Simulation summary

formula  symmetry  system  theory  average volume per atom [Å3/atom]  lab value
PdRhTaZn  I-4m2  -  DFT-r2SCAN  14.8  -
pyrite-type GeN2  -  -  PET-MAD-S 1.6 (machine-learned potential)  8.6  -
Al4Co3Ru  P4/mmm  -  DFT (LDA)  11.5  -
Hf2O6PbSr  Imm2  +0.75% (100) biaxial strain  MACE-MPA-0 (machine-learned potential)  14.2  -
plutonium monosilicide  Pm-3m  -  DFT (LDA)  18.9  PuSi (Pnma): volume = 21.85 Å³/atom (diffraction)
face-centered cubic ruthenium metal  -  -  AM05  13.3  Ru (P63/mmc): volume = 13.57 Å³/atom (diffraction)
Mo2Se3Te5W2  Cm  P = 2 GPa  rev-vdW-DF2  22.6  -
CrFe4V  F-43m  -  PET-OMat-S (machine-learned potential)  11.7  -
CrB-type niobium monoboride  -  +0.75% (001) biaxial strain  DFT-r2SCAN  11.5  unstrained NbB (Cmcm): volume = 11.39 Å³/atom (diffraction)
HgS4Sn3  P-43m  -  DFT-r2SCAN  32.0  -
Ca2MgHgSb4  I-4m2  -  DFT-r2SCAN  27.6  -
potassium hexafluoroaluminate  Fm-3m  relaxed from Fm-3m  DFT-r2SCAN  15.6  -